Calculated properties

According to DFT-PBEsol, Co5CuTe8 (space group F-43m, #216) has a calculated band-gap energy of 0.0 eV. At the DFT-PBEsol level, TaBiCa2O6 (space group I4/m, #87) (using the Sr2BiTaO6 cell parameters) shows a calculated band-gap energy of 2.6 eV. At the DFT (LDA) level, ordered PbS0.5Se0.5 (space group Amm2, #38) shows a calculated band-gap energy of 0.6 eV. In the lab, PbS0.5Se0.5 (alloy, Fm-3m) shows a band gap of 0.33 eV (300 K). According to DFT (r2SCAN), La2MgS4 (space group Fd-3m, #227) (P = 3 GPa) has a calculated band-gap energy of 2.0 eV. At the DFT-PBEsol level, SrO2 (strontium peroxide) (space group Cmmm, #65) (P = 4 GPa) shows a calculated band-gap energy of 2.5 eV. According to DFT (r2SCAN), Ti3SrBa2O9 (space group P4/mmm, #123) (uniaxially strained by +1% along [001], zero transverse strain) has a calculated band-gap energy of 2.1 eV. At the optB88-vdW level, TiW3Se4Te4 (space group Pmm2, #25) shows a calculated band-gap energy of 0.0 eV. According to AM05, hexagonal WO3 (space group P6/mmm) has a calculated band-gap energy of 0.6 eV. As measured, WO3 (P6/mmm) has a band gap of 2.81 eV (nanostructure, UV-vis diffuse reflectance).